- NaNdS2 [R-3m]: PBE maximum spin magnetic moment on a single atom 3.017 μ_B
- Pt2MnCa7O12 [R32]: r²SCAN maximum spin magnetic moment on a single atom 4.490 μ_B
- MnNaO2 [P-1], at 4.5 gigapascals: PBEsol maximum spin magnetic moment on a single atom 3.421 μ_B [lab value: MnNaO2 (P-1) at ambient pressure: ordered moment = 2.92 μB (for Mn, neutron powder diffraction)]
- NiZn2Ta2O8 [C2/c]: PBE+U maximum spin magnetic moment on a single atom 1.800 μ_B
- CrCoLi2O4 [Imma]: r²SCAN maximum spin magnetic moment on a single atom 2.810 μ_B
- CrNaTe2 [R-3m]: r²SCAN maximum spin magnetic moment on a single atom 3.339 μ_B
- spinel MnSc2Se4, uniaxial [001] strain of -4.5%, laterally clamped: r²SCAN maximum spin magnetic moment on a single atom 4.290 μ_B [lab value: unstrained MnSc2Se4 (Fd-3m): ordered moment = 3.57 μB (for Mn, 1.25 K, neutron powder diffraction)]
- MnCdTe2 [Cm], under uniaxial strain of +1.5% in the [010] direction: HSE03 maximum spin magnetic moment on a single atom 4.419 μ_B
- BaV2Ta2O9 [Cmc21]: PBE+U maximum spin magnetic moment on a single atom 1.930 μ_B
- Al2BiTiO6 [R3]: PBE maximum spin magnetic moment on a single atom 0.667 μ_B
- MnPtNa3O4 [Cmcm]: r²SCAN maximum spin magnetic moment on a single atom 3.600 μ_B
- Na2CoSnO4 [C2/m]: PBE maximum spin magnetic moment on a single atom 2.491 μ_B
- VSeTe, nanosheet, strained -0.5% along both in-plane axes: PBEsol maximum spin magnetic moment on a single atom 0.996 μ_B
- RuZrPb2O6 [P4/mmm]: HSE06 maximum spin magnetic moment on a single atom 1.497 μ_B
- BiMnSbTe4, nanosheet: LAK maximum spin magnetic moment on a single atom 4.292 μ_B
- ilmenite-type NiTiO3: LDA maximum spin magnetic moment on a single atom 0.000 μ_B [lab value: ordered moment = 2.2 μB (trigonal, for Ni, 4.2 K)]